Calculations on hexagonal NbRuSi in #187 with DFT (PBEsol) yield a cell volume per atom of 14.6 Å³ per atom.

With OFR2, we obtain for monoclinic Cu₂SnS₃ in #9 (at 9 GPa) a cell volume per atom of 17.9 Å³ per atom. Experimentally, Cu2SnS3 (Cc) at ambient pressure has a volume of 20.11 Å³/atom (diffraction).

With SOGGA, we obtain for triclinic YCuW₂O₈ in #2 a cell volume per atom of 12.7 Å³ per atom. When YCuW2O8 (P1) is measured, the volume is 12.59 Å³/atom (diffraction).

With r2SCAN50, we obtain for tetragonal Sn₅S₂Se₃ in #139 a cell volume per atom of 27.5 Å³ per atom.

Calculations on trigonal CsYHgF₆ in #149 ([0001] axis strained uniaxially by +1%) with DFT-LDA yield a cell volume per atom of 20.5 Å³ per atom.

With DFT (PBEsol), we obtain for α-YSF a cell volume per atom of 15.8 Å³ per atom. Experiment gives YSF (P63/mmc) a volume of 19.75 Å³/atom (diffraction).

Calculations on tetragonal SrCuIn₃ in #107 with r2SCAN meta-GGA yield a cell volume per atom of 24.9 Å³ per atom.

With PET-OMat-S (machine-learned potential), we obtain for cubic YbPtSb in #216 a cell volume per atom of 23.4 Å³ per atom.

With r2SCAN+D3(BJ)-ATM, we obtain for BaSb2Bi in C2/m a cell volume per atom of 36.6 Å³ per atom.

Calculations on tetragonal CaHf₂Pt₃ in #123 with AM05 yield a cell volume per atom of 19.3 Å³ per atom.

Calculations on rock-salt ZrN (under biaxial strain of +3% in the (111) plane) with r2SCAN meta-GGA yield a cell volume per atom of 12.5 Å³ per atom. Measurements on unstrained ZrN (Fm-3m) find a volume of 11.99 Å³/atom (diffraction).

With r2SCAN meta-GGA, we obtain for tetragonal GaAl₂BN₄ in #121 a cell volume per atom of 9.4 Å³ per atom.

Calculations on tetragonal HfZrRuZn in #139 with r2SCAN+SOC yield a cell volume per atom of 17.6 Å³ per atom.

Calculations on YBO2S in Cmc21 with SevenNet-l3i5 (machine-learned potential) yield a cell volume per atom of 18.9 Å³ per atom.

Calculations on trigonal InAl₅As₃Bi₃ in #156 with HISS yield a cell volume per atom of 27.8 Å³ per atom.

Calculations on chalcopyrite ZnGeP₂ with DFT (PBEsol) yield a cell volume per atom of 19.7 Å³ per atom. In the lab, it shows a volume of 20.05 Å³/atom (diffraction).

With N12, we obtain for monoclinic YC₂ in #12 a cell volume per atom of 12.8 Å³ per atom. In the lab, YC2 (I4/mmm) shows a volume of 13.95 Å³/atom (diffraction).

With r2SCAN+rVV10+SOC, we obtain for SrPt5 in P6/mmm a cell volume per atom of 18.4 Å³ per atom. When it is measured, the volume is 18.35 Å³/atom (diffraction).

Calculations on Ti2Nb2CN3 in P4mm with HSEsol yield a cell volume per atom of 9.9 Å³ per atom.

Calculations on trigonal LaMgNi₂Ga₂ in #164 with MS-PBEl yield a cell volume per atom of 17.9 Å³ per atom.

With DFT-LDA, we obtain for CdRu2Al3 in P4/mmm a cell volume per atom of 14.5 Å³ per atom.

With r2SCAN meta-GGA, we obtain for monoclinic Li₂ThSnSe₄ in #10 a cell volume per atom of 25.1 Å³ per atom.

Calculations on rhombohedral CaPbTe₂ in #166 with DFT-LDA yield a cell volume per atom of 31.4 Å³ per atom.

Calculations on tetragonal TiPtAu in #129 with r2SCAN+SOC yield a cell volume per atom of 16.1 Å³ per atom.